compound  symmetry  system  theory  remark  result  lab value
Sr2CuRuO6  I4/m, tetragonal  -  r²SCAN  -  ΔHf -1.90 eV per atom  -
Na3AlCr2O6  Cm  -  PBE  -  density ρ 3.97 g/cm3; energy relative to the most stable decomposition products 59 meV atom⁻¹; E_coh per atom 4.87 eV per atom  -
ZrRuSiAs  P4/nmm, tetragonal  -  r²SCAN  -  ΔHf -0.59 eV per atom  -
K2Ca2OTe2  I4/mmm, tetragonal  -  HSE06  -  computed Eg^dir 3.88 eV  -
KMnO2  Pmmn, orthorhombic  -  r²SCAN+rVV10  -  largest atomic magnetic moment 3.20 μB; saturation magnetization 0.00 T; energy gain of the FM state over the most stable alternative spin configuration -84.6 meV per magnetic atom  -
CdVF4  P21/c  -  r²SCAN+U  the magnetic order is undecided  total magnetic moment per atom 0.50 μB/atom  -
rubidium hexafluoromanganate(IV)  P-3m1, trigonal  -  PBE  -  largest atomic magnetic moment 2.39 μB; saturation magnetization 0.00 T; energy gain of the FM state over the most stable alternative spin configuration -1 meV per magnetic atom  -
cubic pyrochlore Ca2Os2O7  -  -  HSE06  -  computed bandgap 1.71 eV  Ca2Os2O7 (weberite, orthorhombic, Imma): band gap = 0.24 eV (20 K, optical reflectance)
Cs2NiI2Br4  I4/mmm, tetragonal  -  r²SCAN+rVV10  -  cell volume per atom 34.0 Å^3/atom  -
M'-yttrium tantalate  P2/c, monoclinic  -  r²SCANh  -  total magnetic moment per atom 0.00 μB/atom  -
Ni3OsO6  R3, rhombohedral  -  r²SCAN+U  -  ΔHf -1.19 eV per atom  -
CaMn2Cu3P3  Amm2, orthorhombic  -  r²SCAN  -  density ρ 5.42 g/cm3; E_coh per atom 3.89 eV per atom  -
NaLuTe2  R-3m, rhombohedral  -  r²SCAN+rVV10  -  cell volume per atom 30.1 Å^3/atom  -
Mg5Co2O7  C2/m, monoclinic  double counting: following, kelvin: 600  PBEsol+DMFT at 600 K  -  smaller of the magnetic-ion shares of the valence and conduction band edge states in DMFT, taken as 0 when no gap exists or a wide band sets it 89 %  -
Cu2Si2PN5  Cmc21, orthorhombic  -  r²SCAN  -  total magnetic moment per atom 0.00 μB/atom  -
NaCo2Mn3O8  C2/m  -  r²SCAN  -  ΔHf -1.79 eV per atom  -
cotunnite (lead chloride)  -  -  r²SCAN  -  electronic contribution to the dielectric constant from r2SCAN 4.72  electronic permittivity = 4.5 (square of refractive index)
K2Li2GeS4  C222, orthorhombic  -  HSE06  -  total magnetic moment per atom 0.00 μB/atom  -
manganese(II) oxide  F-43m, cubic  -  r²SCAN+U  -  cell volume per atom 13.2 Å^3/atom  MnO (Fm-3m): volume = 11.02 Å³/atom (diffraction)
LaPdBi2  P4/nmm, tetragonal  -  r²SCAN+rVV10  -  ΔHf -0.82 eV per atom  -
Fe2CoAl2  I4/mmm, tetragonal  -  r²SCAN  -  total magnetic moment per atom 0.86 μB/atom  -
Ba3ZrTe5  P63/mcm, hexagonal  -  PBE  -  density ρ 6.05 g/cm3; energy relative to the most stable decomposition products 62 meV atom⁻¹; E_coh per atom 4.11 eV per atom; N(EF) 0.32 per eV per atom  -
Ra3Ag2O4Br2  I4/mmm, tetragonal  -  rev-vdW-DF2  -  density ρ 7.76 g/cm3; energy relative to the most stable decomposition products -26 meV atom⁻¹; N(EF) 0.13 per eV per atom  -
KCrVF6  I-4m2, tetragonal  -  r²SCAN+U  -  cell volume per atom 14.7 Å^3/atom  -